DFT results

SevenNet-l3i5 (machine-learned potential) run on InAlGa2O6 (R3) finished: elastic Debye temperature = 560.9 K
rVV10 run on AlBN2 (P3m1), (11-20) surface, 8.6 Å film finished: ionization potential = 5.33 eV
DFT-LDA run on PtPdNi2Si2 (P3m1), (11-20) surface, 5.8 Å film finished: work function = 5.21 eV
GGA-PBE run on Ag2 Cu1 Sn1 (#25), arsenic on the tin site (site 1 of 2), dopant: As, 25% finished: lattice constant a = 4.657 Å, lattice constant b = 5.962 Å, lattice constant c = 5.081 Å, mean distance from the doped site to its 12 nearest neighbours = 2.897 Å, change in volume per atom = -1.568 %
PET-MAD-S 1.6 (machine-learned potential) run on Bi2 Ca1 (#63) finished: formation energy = -0.63 eV/atom
r²SCAN run on InAlPSb (R3m), (11-20) surface, 4.3 Å film finished: surface energy = 0.53 J/m2
DFT-LDA run on Al3 B3 N3 P2 Sb1 (#189) (remark: doubtful) finished: density of states within about 0.4 eV of the Fermi level = 0.054 states/eV per atom
B3LYP run on GaAl2N3 (P3m1), Mg substituting for Al (site 1 of 4), 25% Mg (remark: doubtful: the moment doesn't fit the electron count, so bands are partly filled on this k-mesh) finished: calculated widest gap near the Fermi level = 2.225 eV, calculated gap between filled and empty levels = 0.000 eV, net spin moment of the cell = 0.840 μB, largest spin moment on one atom = 0.584 μB [observed: GaAl2N3 (alloy, P63mc): band gap 4.87 eV (film, optical transmittance and reflectance)]
GGA-PBEsol run on C2 Si1 Ta1 (#160), phosphorus on the carbon site (next to 3 Si and 1 Ta), 1 of 14 replaced finished: substitution energy = -0.44 eV
DFT-LDA run on C3 Ge1 Si3 Sn1 (#156), antimony on the germanium site, 1 of 4 replaced finished: density of states within about 0.4 eV of the Fermi level = 0.190 states/eV per atom
GGA-PBEsol run on Fe2 Pd1 Pt1 (#47), (110) surface plane, t_film = 4.3 Å finished: mean distance to the nearest neighbour = 2.505 Å, distance between the film's outermost nuclei = 2.276 Å, shortest distance between two atoms = 2.459 Å
r²SCAN run on 4H-germanium finished: calculated band gap = 0.24 eV
rigid-ion Morse (force field) run on O4 Sn1 Zr1 (#88) finished: highest zone-centre vibration of the computed cell = 839.2 cm⁻¹
WC run on molybdenum(VI) oxide (MoO3) (#129) (remark: doubtful: it includes the strain energy of another functional's geometry) finished: formation energy = -1.95 eV/atom [observed: MoO3 (Pnma): formation enthalpy -755.3 kJ/mol (298 K)]
GGA-PBEsol run on In1 O3 Sc1 (#155) finished: lattice constant a = 5.408 Å, lattice constant c = 14.47 Å, density = 5.649 g/cm³, mean distance to the nearest neighbour = 2.096 Å, mean distance from In to its 6 nearest neighbours = 2.196 Å
GGA-PBE run on Hf1 O8 Si2 Zr1 (#82), neutral zirconium vacancy, 60-site supercell finished: mean outward shift of the defect site's first shell of neighbours = 0.212 Å, largest shift of a host atom = 0.320 Å
GGA-PBEsol run on Mo2 Ta2 W1 (#69), (010) surface plane, t_film = 9.1 Å finished: work function = 4.78 eV
MACE-MPA-0 (machine-learned potential) run on B4P3N (Pm-3m) finished: shear modulus (Hill average) = 109.6 GPa, Young's modulus (Hill average) = 270.9 GPa, highest zone-centre vibration of the computed cell = 409.4 cm⁻¹
GGA-PBE run on B20 AuBe, (001) surface plane, t_film = 4.7 Å finished: work function = 3.87 eV
optB88-vdW run on K1 Se2 V1 (#15), (001) surface plane, t_film = 7.8 Å finished: electron affinity = 4.01 eV
PBE+D4 run on β-cristobalite silicon dioxide (#122), (110) surface plane, t_film = 10.7 Å finished: surface energy = 2.08 J/m2 [observed: SiO2 (phase not stated): mean surface energy 0.287 J/m² (surface free energy in vacuo)]
PBE+D3(BJ) run on Mo1 Se4 W1 (#164), phosphorus on the selenium site (site 2 of 4), 1 of 24 replaced finished: lattice constant a = 3.281 Å, lattice constant c = 25.23 Å, mean distance from the doped site to its 3 nearest neighbours = 2.425 Å, change in volume per atom = -1.019 %
GGA-PBEsol run on Sb2 Se1 Te2 (#12) finished: shortest distance between two atoms = 2.774 Å
WC run on Cd2HgSTe2 (Imm2), (010) surface, 8.9 Å film finished: electron affinity = 4.33 eV